According to HSEsol, Rb2PdAs2 (Cmcm) has a volume per atom of 30 Å3/atom. At the r2SCAN level, the thallium iron selenide Tl₂FeSe₂ (C2/m, No. 12) shows a volume per atom of 29 Å3/atom. According to r2SCAN+rVV10, Cs3Sn3Bi (R3m) has a volume per atom of 49 Å3/atom. According to r2SCAN, the thallium mercury selenide Tl₂Hg₃Se₄ (C2/c, No. 15) has a volume per atom of 29 Å3/atom. Experimentally, it has a volume of 27.26 Å³/atom (293 K, diffraction).